Calculated properties

monoclinic ordered Ta$_{0.25}$Nb$_{0.75}$Ga in Cm by r2SCAN => electronic DOS in a window of about ±0.4 eV centered on the Fermi energy 0.278 states/eV per atom, Γ-point frequency of the computational cell's topmost phonon branch 304.6 cm-1, ΔH$_{mix}$ relative to NbGa (Cmcm) and TaGa (Cmcm) -1.452 meV/atom
orthorhombic Ta$_{2}$PdSi$_{2}$ in Immm by BEEF-vdW => average volume per atom 15.3 Å³ per atom
orthorhombic Ru$_{2}$RhAl$_{3}$ in Cmmm by PBEsol => average volume per atom 13.1 Å³ per atom
cubic Cr$_{3}$Al in Fm$\bar{3}$m by PBEsol+DMFT => largest long-lived d-shell local moment in the paramagnetic state 1.529 μ_B, largest unscreened (instantaneous) d-shell local moment 2.587 μ_B, quasiparticle mass renormalisation 2.904
hexagonal VIrCo in P6$_{3}$/mmc, under biaxial strain of +0.75% in the (0001) plane by MACE-MPA-0 (machine-learned potential) => average volume per atom 12.7 Å³ per atom
orthorhombic PbSi$_{3}$CGe$_{3}$ in Amm2 by HISS => lowest zone-center optical phonon frequency (negative if imaginary) 55.70 cm-1
monoclinic ordered In$_{0.25}$Ga$_{0.75}$Sb in Cm by OFR2 (remark: doubtful: it includes the strain energy of another functional's geometry) => E$_{f}$ -0.17 eV/atom
rutile SnO$_{2}$ by MS2 => average volume per atom 12.1 Å³ per atom [measured: volume = 11.92 Å³/atom (diffraction)]
Cs2AuSb in Cmcm by PBEsol => E$_{f}$ -0.50 eV/atom
monoclinic ordered Zr$_{0.5}$Ti$_{0.5}$Se$_{2.5}$S$_{0.5}$ in Pm by rVV10 => bulk modulus B 37 GPa
tetragonal MgSnP$_{2}$ in I$\bar{4}$2d by PBEsol (remark: without LO-TO splitting) => ω$_{max}$(Γ) 359 cm-1
monoclinic SrAgIn in C2/m by PET-OMat-S (machine-learned potential) => lowest zone-center optical phonon frequency (negative if imaginary) 55.85 cm-1
monoclinic Fe$_{2}$CoPd$_{3}$ in P2/m by PBEsol => electronic DOS in a window of about ±0.2 eV centered on the Fermi energy 0.863 states/eV per atom, spin polarization P close to the Fermi level -67.12 %, highest spin magnetic moment among all atomic sites 2.922 μ_B
rhombohedral Ba$_{2}$TiSnS$_{6}$ in R$\bar{3}$ by r2SCAN (remark: doubtful: the cell and its end members may not have kept one structure) => ΔH$_{mix}$ relative to BaSnS$_{3}$ (R$\bar{3}$c) and BaTiS$_{3}$ (R$\bar{3}$c) 24.35 meV/atom
Al3Zn2Sn in P4/mmm by HSE06 (remark: without LO-TO splitting) => ω$_{max}$(Γ) 223 cm-1
MgSbS2I in C2/m by r2SCAN => density 4.330 g/cm³, nearest-neighbor distance averaged over all atoms 2.594 Å, unit-cell edge length a 13.19 Å, lattice parameter b 3.949 Å, lattice constant c 9.939 Å, ∠(a, c) of the conventional cell 92.78 degrees
orthorhombic ordered In$_{1.5}$Al$_{0.5}$P in Ibam by HSE06 => electronic DOS in a window of about ±0.4 eV centered on the Fermi energy 0.217 states/eV per atom
trigonal BiSeCl in P3m1 by r2SCAN+D4 => average volume per atom 30.1 Å³ per atom
orthorhombic Sn$_{4}$PbS$_{2}$Se$_{3}$ in Imm2, P = 3 GPa by r2SCAN => average volume per atom 25.3 Å³ per atom
Be4Te3O in P-43m by PBEsol (remark: without LO-TO splitting) => ω$_{max}$(Γ) 553 cm-1
orthorhombic MgScCu$_{2}$ in Immm by HSE06 => average volume per atom 16.5 Å³ per atom
trigonal SrCaCdI$_{6}$ in P312 by LDA => average volume per atom 37.7 Å³ per atom
rhombohedral Pb$_{7}$S$_{5}$Se$_{2}$ in R3m by PBEsol => average volume per atom 28.2 Å³ per atom
monoclinic BiIn$_{2}$SbTe$_{6}$ in Cm, [100], [010] shear strain component = +6.75% by rVV10 (remark: doubtful: the k-mesh, or the interpolation on it, may be too coarse) => electronic DOS in a window of about ±0.2 eV centered on the Fermi energy 0.174 states/eV per atom